Simulation summary

compound & space group & system & theory & remark & result & measured \\
\hline
Sr2Cu(BO3)2 & P21/c & - & r²SCAN+U & - & density 4.36 g/cm³; energy above competing phases -10 meV/atom & - \\
Mg6Al7 & R-3m, rhombohedral & - & r²SCAN & - & spin polarisation of the current, negative for the minority spin 0.00 %; lowest plasma frequency of any direction 5.35 eV; highest plasma frequency of any direction 7.01 eV; resistivity times mean free path 11.4 10⁻¹⁶ Ω m²; resistivity times mean free path, along the best axis 10.1 10⁻¹⁶ Ω m²; resistivity times mean free path, along the worst axis 15.0 10⁻¹⁶ Ω m² & - \\
PoO2 & Fm-3m, cubic & - & HSE06 & - & calculated least direct gap 4.31 eV; calculated band gap with spin-orbit coupling 1.87 eV; density 10.03 g/cm³; energy above competing phases 102 meV/atom & density = 8.9 g/cm³ \\
InTe2 & C2/m, monoclinic & - & r²SCAN+rVV10 & - & bulk modulus 27 GPa & - \\
Tm2TeS2 & Immm, orthorhombic & - & HSE06 with spin-orbit coupling where it matters, at 300 K & without spin-orbit coupling & density-of-states mass of the holes in HSE06 0.54 mₑ & - \\
ZnAl4S7 & Pmn21 & - & G0W0 from r²SCAN, before the exciton & - & calculated band gap by G0W0, before the exciton 5.01 eV & - \\
Zr5GeSb3 & P6_3/mcm, hexagonal & - & r²SCAN & - & energy of formation -0.89 eV per atom & - \\
Ti3BiTe & P4/nmm & - & r²SCAN & - & net moment 0.08 μB per atom & - \\
(101)-oriented CaNiGe surface & Pnma, orthorhombic & no spin & r²SCAN & - & work function 2.49 eV & - \\
GdLu3S6 & P2_1/m, monoclinic & - & r²SCAN & the magnetic order is undecided & largest atomic moment 6.99 μB; magnetisation 0.37 T; lead of parallel spins over the best other order 0.0 meV per magnetic atom & - \\
(100)-oriented Ag3(CO3)2 surface & P-1, triclinic & - & r²SCAN & - & surface energy 0.22 J/m² & - \\
(11-1)-oriented Mg2Sn2AsP3 surface & C2, monoclinic & against: TiO2 & r²SCAN+rVV10 & about 0.7 eV less on a face of like energy & semilocal ionisation energy 5.54 eV; semilocal electron affinity 3.97 eV & - \\
(011)-oriented RuIn2 surface & Fddd, orthorhombic & - & r²SCAN & - & work function 4.38 eV & - \\
Lu3S4 & I4/mmm & - & r²SCAN & - & shear modulus 57 GPa; Young's modulus 140 GPa & - \\
HfHS & R-3m & - & r²SCAN+rVV10 & - & volume 15.1 Å³ per atom & - \\
SrMgAu5 & I-4m2, tetragonal & - & r²SCAN & - & bulk modulus 94 GPa & - \\
B8 BeSe & - & - & r²SCAN & - & energy of formation -0.37 eV per atom & - \\
SrCaAg2 & Pmma, orthorhombic & - & r²SCAN & - & shear modulus 15 GPa; Young's modulus 38 GPa & - \\
Cu2SnTe2Se & Imm2 & - & r²SCAN & +1.36 eV on another face & adsorption energy of O by r2SCAN 1.56 eV & - \\
(100)-oriented AgC6O2N2H5S surface & P2_1/c, monoclinic & - & r²SCAN+rVV10 & - & semilocal electron affinity 2.82 eV; semilocal ionisation energy 5.39 eV & - \\
(0001)-oriented hexagonal Rb3Bi surface & - & - & r²SCAN+rVV10 & - & surface energy 0.22 J/m² & - \\
BaYAgSe3 & Cmcm & - & r²SCAN+rVV10 & - & density 5.92 g/cm³; energy above competing phases -22 meV/atom; cohesive energy 4.79 eV/atom & - \\
Hg4SeS3 & C2 & (310) surface & r²SCAN & - & surface energy 0.18 J/m² & - \\
LaPt2Zn4 & P42/mnm & (211) surface & r²SCAN & - & work function 3.85 eV & - \\
CeB6 & Pm-3m & (111) surface & r²SCAN & - & work function 3.96 eV & work function = 3.44 eV (single crystal, (111) face, 300 K, field-emission retarding potential) \\
CuInTeS & Cc, monoclinic & - & HSE06+D3 & - & calculated band gap 1.26 eV & - \\
(110)-oriented PbCuAsO4 surface & P-1, triclinic & - & r²SCAN+rVV10 & - & surface energy 0.49 J/m² & - \\
(100)-oriented BiIn3Te3 surface & Cm, monoclinic & - & r²SCAN+rVV10 & - & surface energy 0.37 J/m² & - \\
ZrSeS2 & P2_1/m, monoclinic & - & optB86b-vdW & - & net moment 0.00 μB per atom & - \\
NbCoRu & P63/mmc & (10-12) surface & r²SCAN & - & work function 4.61 eV & - \\
huanzalaite (MgWO4) & - & (010) slab & r²SCAN & - & ionization potential 7.31 eV & - \\
Sn6SiO8 & F-43m, cubic & - & HSE06 & - & calculated band gap 2.25 eV & - \\